compound; symmetry; case; functional; remark; result; experiment
MoN2Ta3; P3m1, #156; under biaxial strain of +3% in the (0001) plane, other dimensions fixed; r2SCAN+SOC; -; "DOS near EF (about ±0.2 eV) 0.541 states/eV per atom; elastic strain energy 39.28 meV/atom; direction-averaged in-plane stress σip (positive for tension) 14.83 GPa"; -
TaPt2SSe5; P3m1; -; HSE06; -; DOS near EF (about ±0.2 eV) 0.215 states/eV per atom; -
beta-oxygen; -; -; mBJ; -; max. atomic spin moment ms 0.890 μ_B; -
Pb3Te4; C2/m; -; MACE-MPA-0 (machine-learned potential); without LO-TO splitting; ω_max(Γ) 149 cm⁻¹; -
P3SbSi2Zn2; C2, #5; lattice fixed to that of Zn2Si2P3As; PBEsol+D3; -; conduction-band effective mass 0.29 m0; -
AlIn7P8; Amm2, #38; -; r²SCAN; -; calculated band gap 1.31 eV; -
CrTa7; I4/mmm, #139; -; PBEsol; without LO-TO splitting; ω_max(Γ) 207 cm⁻¹; -
Pb7S3Se3Te; R3m; -; PBEsol; -; formation energy from the elements -0.51 eV atom⁻¹; -
HfTaV2Ge2; P4mm; -; vdW-DF-cx; -; DOS near EF (about ±0.2 eV) 0.397 states/eV per atom; -
Fe3Ir2Ni6Pd; Pmm2, #25; -; r²SCAN; -; "DOS near EF (about ±0.4 eV) 0.689 states/eV per atom; spin polarisation in the vicinity of the Fermi level -28.85 %; max. atomic spin moment ms 3.212 μ_B"; -
Be2CdMgSe4; P3m1, #156; -; SevenNet-l3i5+D3(BJ) (machine-learned potential); -; formation energy from the elements -0.73 eV atom⁻¹; -
W2Re2S5Te3; P3m1; +2% biaxial strain in the (0001) plane, other dimensions held; WC; -; DOS near EF (about ±0.4 eV) 0.414 states/eV per atom; -
TaMo4Se10; P1; at 1.5 GPa; rev-vdW-DF2; -; DOS near EF (about ±0.4 eV) 0.349 states/eV per atom; -
Be2Cd3S5; Imm2, #44; lattice fixed to that of Cd3Be2Se5; PBEsol+D3(BJ); -; calculated band gap 1.31 eV; -
LaAlF6; Fm-3m; +1% uniaxial strain along [110]; HSE06; -; calculated band gap 9.26 eV; -
AgCrLiO4; I-4, #82; +2.4% uniaxial deformation along [001]; GW (G0W0@HSE06); -; "strong optical absorption onset E_onset at 10 μm⁻¹ 4.774 eV; 589 nm reflectivity 10.89 %; refractive index at 589 nm 1.985; imaginary part of the refractive index at 589 nm 0.000; refractive index at 193 nm 1.972; imaginary part of the refractive index at 193 nm 0.447"; -
C2Cl16Si6; P-1, #2; at a pressure of 1.5 GPa; HSE06+D3; -; calculated minimum direct band gap 5.923 eV; -
NiC2N2SeS; Cm; spins parallel; HSE06; -; max. atomic spin moment ms 1.534 μ_B; -
beta-acetonitrile (C2H3N); -; at a pressure of 6 GPa; evGW0@PBEsol; -; calculated band gap 9.23 eV; -
Ag2O; Imma; -; PBEsol; -; volume per atom 15.8 Å^3/atom; Ag2O (Pn-3m): volume 17.98 Å³/atom (diffraction)
AsCd2Na2P; P-4m2, #115; -; r²SCAN; doubtful: the gap is so narrow that the bands may be inverted; conduction-band effective mass 0.03 m0; -
Al3B2P5; I-4m2, #119; lattice fixed to that of Al3B2As5; B1WC; -; calculated minimum direct band gap 1.728 eV; -
osmium tetroxide; I-42m, #121; -; rev-vdW-DF2; -; calculated band gap 2.98 eV; -
XA-type CoFe2Si; -; (001) biaxial strain, ε = +3%; HSE06; doubtful: the run may have ended in a false, metastable or unconverged electronic or spin state; "DOS near EF (about ±0.2 eV) 0.499 states/eV per atom; spin polarisation in the vicinity of the Fermi level -50.67 %; max. atomic spin moment ms 3.026 μ_B"; -